RPBE gives LaTaO4 (lanthanum tantalate) (No. 115) a calculated minimum direct energy gap of 2.623 eV. PBEsol gives Ga3Al2BN6 (No. 156) (lattice fixed to that of Sc3Al2BN6) a calculated minimum direct energy gap of 1.788 eV. PBE gives matlockite PbFCl a calculated minimum direct energy gap of 3.495 eV. In the lab, PbFCl (P4/nmm) shows a band gap of 5.2 eV (single crystal, reflection spectroscopy). rev-vdW-DF2 predicts that hexagonal GST-147 (+1.5% biaxial strain parallel to (0001)) (remark: doubtful: the gap is so narrow that the bands may be crossed or inverted) has a calculated minimum direct energy gap of 0.057 eV. PBEsol predicts that SiC (Amm2) (+3% biaxial strain in the (001) plane) has a calculated minimum direct energy gap of 0.205 eV. As measured, unstrained SiC (3C, F-43m) has a smallest direct gap of 6.0 eV (298 K). LDA (VWN) gives W3MoS2Se6 (No. 156) a calculated minimum direct energy gap of 0.634 eV. r2SCAN gives A-lanthanum oxide (-1.5% biaxial strain parallel to (0001)) a calculated minimum direct energy gap of 4.395 eV. Experiment gives La2O3 (C-form, Ia-3) an optical gap of 5.6 eV (film, onset of strong absorption, UV absorption edge). PBE0@PBE gives Ge2CO2 (No. 119) (+1% biaxial strain parallel to (001)) a calculated minimum direct energy gap of 3.409 eV. GW (G₀W₀@PBEsol) predicts that AlB2N3 (No. 36) (at a pressure of 16 GPa) has a calculated minimum direct energy gap of 6.307 eV. r2SCAN gives Ta3VO10 (Pm) (-1.5% biaxial strain in the (001) plane) a calculated minimum direct energy gap of 1.937 eV. PBEsol0 predicts that RbMgHBr2 (No. 47) has a calculated minimum direct energy gap of 5.950 eV. r2SCAN predicts that MgSeO4 (magnesium selenate) (No. 63) has a calculated minimum direct energy gap of 3.661 eV. PBEsol gives NaAuF4 (sodium tetrafluoroaurate) (No. 140) (biaxially strained by +2% in the (110) plane, cell otherwise fixed) a calculated minimum direct energy gap of 1.822 eV. PBE predicts that tetragonal PbTiO3 (P4mm) (+1.5% uniaxial strain along [001]) (remark: doubtful: it relaxed to a cell whose proportions differ from the given one's by over 8%) has a calculated minimum direct energy gap of 2.837 eV. HSE06@PBE gives PbAl2HfO6 (No. 123) (at a pressure of 6 GPa) a calculated minimum direct energy gap of 4.145 eV. B3LYP+D3(BJ)-ATM predicts that La4Y2O9 (No. 146) (biaxially strained by +1% in the (0001) plane, cell otherwise fixed) has a calculated minimum direct energy gap of 5.955 eV. r2SCAN gives a 2D sheet of MoSSe (strained +3% along both in-plane axes) a calculated minimum direct energy gap of 1.324 eV. GLLB-SC gives CdHgBr2I2 (No. 115) (-0.5% uniaxial strain parallel to [110]) a calculated minimum direct energy gap of 2.229 eV. HSE06@PBE predicts that Sn3GeO4 (Cm) (remark: doubtful: the cell's symmetry or starting geometry may have kept it from a lower structure) has a calculated minimum direct energy gap of 2.548 eV. PBE0@PBE predicts that HfCl4 (hafnium tetrachloride) (No. 13) (-1.5% biaxial strain parallel to (001)) has a calculated minimum direct energy gap of 6.226 eV. PBE gives HfZr4O10 (No. 166) a calculated minimum direct energy gap of 3.701 eV. GW (G₀W₀@PBE) gives ZnCl2 (zinc chloride) (No. 166) a calculated minimum direct energy gap of 6.368 eV. PBE+D3(BJ) gives MgAl2O4 (magnesium aluminate) (No. 74) (biaxially strained by +2.4% in the (010) plane, cell otherwise fixed) a calculated minimum direct energy gap of 4.151 eV. HSE06@PBE gives Ga2Se3 (gallium(III) selenide) (No. 178) a calculated minimum direct energy gap of 2.080 eV. Experiment gives Ga2Se3 (α, sphalerite, F-43m) a smallest direct gap of 2.1 eV.